Calculated properties

According to PBE, fluorite CdF2 [Fm-3m] (-3.6% biaxial strain in the (001) plane, other dimensions held) has a calculated direct band gap of 3.581 eV. Experiment gives unstrained CdF2 (Fm-3m) a smallest direct gap of 8.4 eV.
At the LDA level, RuPdZn2 [Pmm2] ((010) plane strained biaxially by -0.5%) shows a volume of 13 Å^3/atom.
According to HSE06+D3(BJ), Zn3HgSe4 [Pm] has a calculated electronic band gap of 1.6 eV.
According to rSCAN, a 2D sheet of NbMoS4 has a heat of formation of -1.1 eV/atom.
At the LDA level, ordered Sn1.5Ge0.5SiN4 [Pm] shows an electron effective mass m* of 0.27 m₀.
At the HSE06 level, a 2D sheet of molybdenum trioxide (MoO3) shows an E_vac − E_CBM of 6.4 eV.
According to r2SCAN, CaNi2 [Fd-3m] (on the lattice of CaPd2) has a calculated electronic band gap of 0.0 eV.
According to PET-OMat-S (machine-learned potential), CdZnV2O7 [C2] (remark: without LO-TO splitting) has an ω_max(Γ) of 875 cm-1.
According to PBEsol, K2NaGaAs2 [Ibam] (-3% biaxial strain in the (001) plane, other dimensions held) has an electron effective mass m* of 0.13 m₀.
At the MS2 level, γ-titanium aluminide shows a density of states within about 0.2 eV of the Fermi energy of 0.799 states/eV per atom and a ⟨vF⟩ of 4.013 10⁵ m/s.
According to MACE-MPA-0 (machine-learned potential), LaPdGa2 [Cmmm] (uniaxial strain ∥ [001]: -2%) has a total energy per atom referenced to zero strain of 1.629 meV per atom and an axial stress under uniaxial loading (tensile positive) of -1.156 GPa.
According to r2SCAN, LiAuGa2 [Fm-3m] (on the lattice of LiIrGa2) has a density of states within about 0.2 eV of the Fermi energy of 0.193 states/eV per atom, a ⟨vF⟩ of 11.48 10⁵ m/s, a Voigt–Reuss–Hill shear modulus of 22.48 GPa, an aggregate Young's modulus Y (VRH) of 64.43 GPa, an elastic constant C11 of 161.9 GPa and an elastic constant C12 of 159.8 GPa.
At the PBEsol level, CoMoGe2 [P21] shows a shortest Co–neighbor distance in the first coordination shell of 2.353 angstrom and a longest Co bond length in the first coordination shell of 3.040 angstrom.
At the PBEsol level, La4Zr3O12 [R-3] shows a reciprocal of the direction-averaged inverse hole effective mass of 1.099 m₀.
At the CHGNet 0.3.0 (machine-learned potential) level, Ta2O5 [Cmmm] (+1% uniaxial strain along [010]) shows a volume of 14 Å^3/atom. Experiment gives unstrained Ta2O5 (Pmmm) a volume of 12.73 Å³/atom (diffraction).
At the AM05 level, MnPBr [Pca21] (spin-polarized, FM) shows a net magnetization of 0.3 μ_B/atom.
According to PBE+D3(BJ), Sn3SSe5 [R3] (ε_biax = +1.5% in the (0001) plane, all other strains zero) has a calculated direct band gap of 0.665 eV. Experimentally, unstrained Sn3SSe5 (alloy, P-3m1) has an optical gap of 1.41 eV (300 K, piezoreflectance).
At the PET-OMAD-S (machine-learned potential) level, OsAl2 [I4/mmm] ((001) plane strained biaxially by -1.6%) shows a volume of 14 Å^3/atom.
According to PBEsol, ordered CsCl0.5Br0.5 [P4/mmm] ((001) plane strained biaxially by +3%) has a lowest optical-branch frequency at the BZ center (negative for an imaginary mode) of 29.15 cm-1, an average high-frequency dielectric constant of 2.991, an orientationally averaged refractive index in the long-wavelength limit of 1.730 and a ne − no of -0.004.
According to GW (G0W0@LDA), WMoS4 [P-6m2] (at 0.5 GPa) has a calculated electronic band gap of 1.2 eV. Experiment gives WMoS4 (alloy, P63/mmc) at ambient pressure a band gap of 1.4 eV (photoluminescence at ambient conditions).
According to PBEsol, a 2D sheet of bismuth telluride (Bi2Te3) has an E_vac − E_CBM of 4.3 eV.
According to GW (G0W0@PBE), zinc-blende ZnS [F-43m] (at 6 GPa) has a calculated direct band gap of 3.450 eV. Experimentally, ZnS (sphalerite, F-43m) at ambient pressure has a band gap of 3.54 eV (298 K).
According to HSE06@PBE, ordered SnSe1.25S0.75 [Cm] (uniaxial strain ∥ [001]: +3%) has a calculated electronic band gap of 1.3 eV.
According to rev-vdW-DF2, ordered W0.5Mo0.5Se1.75Te0.25 [Pm] ((100) plane strained biaxially by +0.75%) has a volume of 21 Å^3/atom.